Compound, Space group, System, observed, Theory, Remark, Result
Fe3NiN4, P-43m, -, -, MVS, -, density of states within about 0.2 eV of the Fermi level 0.618 states/eV per atom
Na2LiCu3Ge6, R32, -, -, GGA-PBEsol, -, volume 21.0 Å³/atom
La2GeBr2, R-3m, -, -, r2SCAN+rVV10, doubtful, hole mass (harmonic mean over directions) 0.888 m_e
OsCl4, Cmmm, "+2% biaxial strain in the (001) plane, other dimensions held", -, rev-vdW-DF2, -, "largest spin moment on one atom 1.282 μB; energy relative to the unstrained cell 0.929 meV/atom; mean in-plane stress, positive in tension 0.619 GPa"
MoPbO2, P3m1, -, -, r2SCAN+rVV10, -, reflectance at 589 nm 62.95 %; refractive index at 589 nm 1.263; extinction coefficient at 589 nm 2.917; refractive index at 193 nm 1.938; extinction coefficient at 193 nm 0.975
BeMnS2, I-42d, -, -, WC, -, mean electron mass 2.49 m_e
BaSrTl4Te4, P2/m, -, -, r2SCAN+rVV10, -, hole mass (harmonic mean over directions) 0.303 m_e
Hf3Cu2AgS8, R-3m, -, -, PET-OMat-S (machine-learned potential), -, elastic constant C44 8.29 GPa; Poisson's ratio (Hill average) 0.380; longitudinal speed of sound in a polycrystal 4.093 km/s; transverse speed of sound in a polycrystal 1.801 km/s; elastic Debye temperature 221.8 K
monoclinic BiMnO3, C2/c, ↑↓↑↓ spin stacking of (100) planes, "BiMnO3 (monoclinic perovskite, C2): ordered moment 3.2 μB (for Mn, 20 K, neutron powder diffraction)", r²SCAN, -, largest spin moment on one atom 4.420 μB; energy relative to the ferromagnetic start 127.7 meV per Mn atom
Hg3Mn3Se2Te4, P3m1, -, -, HSE, doubtful: it includes the strain energy of another functional's geometry, energy of formation -0.49 eV/atom
C4O2Se4, P21/c, at 3 GPa, -, HSE06+D3, -, calculated band gap 3.27 eV
Pt3PdCo4, P4mm, -, -, r²SCAN, -, volume 13.2 Å³/atom
Ag2GeS2Te, Imm2, -, -, MS1, -, hole mass (harmonic mean over directions) 0.161 m_e
SnGa4S7, Pc, +1% (001) biaxial strain, unstrained SnGa4S7 (Pc): band gap 3.1 eV, GGA-PBEsol, -, calculated band gap 2.04 eV
Ag5Cu3, I4mm, -1% uniaxial strain along [100], -, r²SCAN, -, "density of states within about 0.2 eV of the Fermi level 0.248 states/eV per atom; energy relative to the unstrained cell 0.286 meV/atom; uniaxial stress, positive in tension -0.700 GPa"
C14H10Br2, P21/c, at a pressure of 1.5 GPa, -, GW (G₀W₀@PBE), -, calculated smallest direct gap 5.516 eV
U3Si, I4/mcm, -, "band gap 0 eV (metallic, no gap)", rMS-RPBEl, -, calculated band gap 0.00 eV
Ti3NbB4, R-3m, -, -, PET-OMat-S (machine-learned potential), without LO-TO splitting, top optical phonon 603 cm-1
LuN2, Fm-3m, cell parameters taken from NpN2, -, GGA-PBEsol, -, calculated band gap 0.00 eV
CrRu2Ni9, P4/mmm, -, -, GGA-PBEsol, -, transverse speed of sound in a polycrystal 3.326 km/s; elastic Debye temperature 497.5 K
C14H12F12I2N2, P-1, at a pressure of 6 GPa, -, optB88-vdW, doubtful, mean electron mass 5.32 m_e
Mn2PdAl3, P4/mmm, spins alternating (100) planes, -, GGA-PBEsol, -, density of states within about 0.4 eV of the Fermi level 0.607 states/eV per atom; largest spin moment on one atom 1.871 μB
Ta3Pd, Cmmm, at a pressure of 8 GPa, -, HSE12s, -, bulk modulus 242 GPa
Nb2Mn3Pd, P63/mmc, -, -, r²SCAN, -, energy of formation 0.06 eV/atom
CuGaSnSe4, Imma, -, -, PET-OMat-S (machine-learned potential), -, volume 23.4 Å³/atom
ZnSiO3, R32, -, -, rigid-ion Morse (force field), -, lowest optical phonon at the zone centre (negative if imaginary) 146.1 cm⁻¹
Ca2TaCo4Si3, P-4m2, -, -, optB86b-vdW, -, density of states within about 0.2 eV of the Fermi level 0.713 states/eV per atom
NaGe6, Cmcm, -, -, r²SCAN, -, density of states within about 0.4 eV of the Fermi level 0.277 states/eV per atom
Mn3Fe3Co2Pt2, P4mm, -, -, r²SCAN, -, net moment 2.44 μB/atom
CsGaCl3, Pm-3m, -, -, MACE-MPA-0 (machine-learned potential), -, lowest optical phonon at the zone centre (negative if imaginary) -94.08 cm⁻¹
Ca3HfTiO7, I4mm, -, -, LAK, doubtful: it includes the strain energy of another functional's geometry, energy of formation -3.44 eV/atom
Au3Ni4, C2/m, nonmagnetic calculation, -, r²SCAN, -, density of states within about 0.4 eV of the Fermi level 1.821 states/eV per atom; energy relative to the ferromagnetic start 64.22 meV per Ni atom